| Compound | Space group | Case | Theory | Remark | Result | experiment |
|---|---|---|---|---|---|---|
| Hf3IrAu2Al3 | P-62m | at 12 GPa | DFT-PBEsol | - | volume 16.4 Å³/atom | - |
| ZrFe2Sn | Fm-3m | - | DFT (r2SCAN) | doubtful: a missing or small moment may come from starting with too little spin, or none | elastic constant C44 116.2 GPa | - |
| CdPbHg6Se8 | Pm | - | DFT-PBEsol | - | reflectance at 589 nm 30.51 %; refractive index at 589 nm 3.200; extinction coefficient at 589 nm 0.884; refractive index at 193 nm 1.814; extinction coefficient at 193 nm 1.930 | - |
| Pb3HgSe2Te2 | R-3m | - | hybrid DFT (HSE06) | - | calculated band gap 0.68 eV | - |
| Ti4Ag3Au5 | I4mm | I4mm order with 60% unlike pairs | DFT (r2SCAN) | - | density 12.02 g/cm³; mean distance to the nearest neighbour 2.799 Å; lattice constant a 4.317 Å; lattice constant c 22.23 Å | - |
| SiH2ClI | Pna2_1 | - | DD-RSH-CAM | - | calculated smallest direct gap 7.079 eV | - |
| chalcopyrite ZnSiP2 | - | - | DFT (r2SCAN) | - | mean electron mass 0.35 m_e | electron mass 0.4 m_e (single crystal) |
| CaMn2Sb2 | P-3m1 | - | WC | not the ground state | density of states within about 0.2 eV of the Fermi level 1.033 states/eV per atom; spin polarisation near the Fermi level -33.82 %; largest spin moment on one atom 2.839 μB | ordered moment 2.8 μB (trigonal CaAl2Si2-type, for Mn, neutron diffraction) |